crystal & space group & case & experimental value & theory & remark & result \\
\hline
NbSe2 & - & sheet, +1% uniaxial strain along a shortest lattice vector & - & r2SCAN & - & vacuum work function 5.0 eV \\
MgTiO₃ & #99 & - & MgTiO3 (geikielite, R-3): band gap 3.7 eV & WC & - & computed band gap 2.9 eV \\
rutile FeF₂ & - & - & FeF2 (amorphous): saturation moment per atom 1.3 μB (film, approximate; saturated at high field, below 21 K, magnetization) & PBE & not the ground state & magnetic moment per atom 1.3 μB per atom \\
CaBi₃ & #221 & constrained to the BaBi₃ lattice & - & PW91 & doubtful & DOS within ~0.2 eV of EF 0.501 states/eV per atom; avg. Fermi velocity vF 8.940 10⁵ m/s \\
CoFe & C2/m & - & CoFe (ordered CsCl type, Pm-3m): saturation moment per atom 2.5 μB (298 K, atomically ordered, approximate value) & r2SCAN & - & magnetic moment per atom 2.3 μB per atom \\
MgGeSe₂ & #187 & - & - & rVV10 & - & atomic volume 30 Å3/atom \\
InGaAl₂O₆ & #146 & R3 site ordering, fraction of unlike pairs = 88% & - & PBEsol & - & atomic volume 10 Å3/atom \\
InCuO & Cmme & - & - & PBEsol & doubtful & formation energy from the elements -0.5 eV/atom \\
GaAl₂P₃ & #156 & - & - & PBEsol & - & static dielectric constant ε0 11 \\
KRbY₂Cd₂As₄ & #8 & biaxially strained by +3% in the (001) plane, cell otherwise fixed & - & PBE & - & hole effective mass (harmonic mean over directions) 0.363 m_e \\
CaTiO₃ & #99 & - & CaTiO3 (Pnma): volume 11.17 Å³/atom (diffraction) & PBE & - & atomic volume 13 Å3/atom \\
2H-SnS2 & P-3m1 & - & smallest direct gap 2.88 eV (optical measurement) & revPBE+D3(BJ) & - & computed smallest direct gap 1.694 eV \\